Rb6BaPb8O12 (R3, No. 146) / DFT-r2SCAN / volume: 24.8 Å³ per atom
Ba3Dy2Ag2O5Te2 (I4/mmm, No. 139) / r2SCAN+rVV10 (remark: 4f moments left out) / total magnetic moment per atom: 0.00 μ_B/atom
Sc2Mg4N (P-3m1, No. 164) / DFT-r2SCAN / density: 2.40 g/cm³ / E_compound − E_competing phases: 19 meV atom⁻¹ / E_coh per atom: 3.44 eV/atom / N(EF): 0.58 per eV per atom
CrVO4-type InPO4 / an optimally tuned hybrid (PBE-based, with a spin-orbit correction) / offset of the lowest direct gap above the band gap, calculated with the optimally tuned hybrid: 0.31 eV
ferrotapiolite (FeTa2O6) / r2SCAN+U / volume: 11.6 Å³ per atom; vs expt.: volume = 11.52 Å³/atom (diffraction)
Ba10HgPtV6O24 (P-3, No. 147) / r2SCAN+U / enthalpy of formation: -2.87 eV/atom
CaTiTa3V2Co2Ru4Sb7 (R3m, No. 160) / DFT-HSE06 / calculated band gap: 0.00 eV
wurtzite-derived BeCN2 / DFT-r2SCAN / enthalpy of formation: -0.47 eV/atom
Na3LaN (P4/nmm, No. 129) / DFT-r2SCAN / total magnetic moment per atom: 0.00 μ_B/atom
PbPt2O6 (P-31m, No. 162), temperature: 300, grain: 50 / Boltzmann equation in PET-MAD, on a structure that the potential relaxed and DFT didn't / direction-averaged lattice thermal conductivity at 300 K from the phonon BTE with a machine-learning interatomic potential: 9.57 W/mK / largest principal value of the lattice thermal conductivity tensor at 300 K (machine learning interatomic potential, phonon BTE): 10.95 W/mK / lattice thermal conductivity along the least conductive direction at 300 K (BTE, machine-learned potential): 6.80 W/mK / κL anisotropy (max/min) at 300 K from the phonon BTE with an ML potential: 1.61 / mean lattice contribution to the thermal conductivity at 300 K with all elements monoisotopic (Boltzmann equation, machine-learnt potential): 9.59 W/mK / average phonon linewidth as a percentage of frequency at 300 K from a BTE calculation with a machine learning potential (MLP): 1.58 %
CuAu2TaTe4 (P31, No. 144) / r2SCAN's bands fitted to HSE06's (with spin-orbit coupling) / electronic band gap used (HSE06 hybrid functional, spin-orbit effects included): 1.65 eV
BiMgO3 (R3, No. 146) / DFT-r2SCAN / total magnetic moment per atom: 0.00 μ_B/atom
NiPdO3 (R3c) / r2SCAN+U / volume: 10.2 Å³ per atom
DySi3O (R-3m, No. 166) / r2SCAN+rVV10 / enthalpy of formation: -1.44 eV/atom
Cu2AuTaTe4 (P-42m), carriers: holes / a model fitted to full electron-phonon transport (PBEsol, on bands fitted to HSE06's, with spin-orbit coupling) / maximum p-type power factor (direction-averaged, from a model fitted to full matrix elements): 33 μW/(cm K²)
TaWN2 (P63/mmc) / DFT-r2SCAN / density: 15.67 g/cm³ / E_compound − E_competing phases: 159 meV atom⁻¹ / E_coh per atom: 7.15 eV/atom / N(EF): 0.22 per eV per atom
chalcopyrite CdGeAs2 (I-42d), temperature: 300, grain: 50 / DFT-r2SCAN / c-axis phonon thermal conductivity κph at T = 300 K (Boltzmann transport equation, r²SCAN meta-GGA): 7.47 W/mK / ratio of polycrystalline to single-crystal lattice thermal conductivity for 50 nm grains at 300 K in r2SCAN: 31 %; vs expt.: thermal conductivity = 4.2 W/(m K) (298 K)
Mg5ZnSb4 (P3m1), temperature: 300 / DFT-r2SCAN / c-axis phonon thermal conductivity κph at T = 300 K (Boltzmann transport equation, r²SCAN meta-GGA): 0.83 W/mK
Cu11Zn3GeS15(010) (Cm, No. 8) / DFT-r2SCAN / E_vac − EF: 5.79 eV
TlPbCuSiO4 (Pc, No. 7) / r2SCAN+U / enthalpy of formation: -1.77 eV/atom
InF3 (Pnma, No. 62) / DFT-r2SCAN / volume: 11.4 Å³ per atom; vs expt.: InF3 (R-3c): volume = 15.19 Å³/atom (diffraction)
Cu2Ti2SnO8 (C2/m, No. 12) / r2SCAN+U, with HSE06's ε∞ / maximum phonon frequency ω_max at Γ (with NAC): 747 1/cm / static birefringence Δn(0): 2.54
Zr2Te3 (R-3) / r2SCAN+rVV10 / shear modulus G: 38 GPa / E-modulus: 93 GPa
Na4SrBi2 (I41/amd, No. 141) / an independent-particle absorption spectrum (r2SCAN, shifted to HSE06+D3's gap) / calculated offset of the absorption edge above Eg: 0.11 eV
TmY7Ac8O24 (P-1, No. 2) / DFT-r2SCAN / density: 7.80 g/cm³ / E_compound − E_competing phases: 1 meV atom⁻¹
RhPtAl2(211) (Fm-3m, No. 225) / DFT-PBEsol / E_vac − EF: 4.59 eV
AlTe (R3m, No. 160) / r2SCAN+rVV10 / enthalpy of formation: -0.44 eV/atom
K3Na3Ni4O8 (P1, No. 1), temperature: 300 / DFT-HSE06 / fraction of the scattering of heat-carrying phonons arising from four-phonon (4ph) processes in an HSE06 Boltzmann transport calculation at 300 K: 11.8 % / phonon mean-free-path at a normalised accumulated thermal conductivity of 0.5 at 300 K (Peierls–Boltzmann equation, HSE06): 5.2 nm
HoRuAsO (P4/nmm), (103) surface / DFT-r2SCAN / γ_surf: 1.38 J m⁻²
thortveitite-type Sc2Si2O7(111) / r2SCAN+rVV10 / γ_surf: 1.41 J m⁻²
Hg3Zn3Se2S4 (P-4m2, No. 115) / r2SCAN+rVV10 / density: 6.44 g/cm³ / E_compound − E_competing phases: 66 meV atom⁻¹ / E_coh per atom: 2.63 eV/atom
YAsO3 (P21/c, No. 14) / r2SCAN+rVV10 / enthalpy of formation: -2.66 eV/atom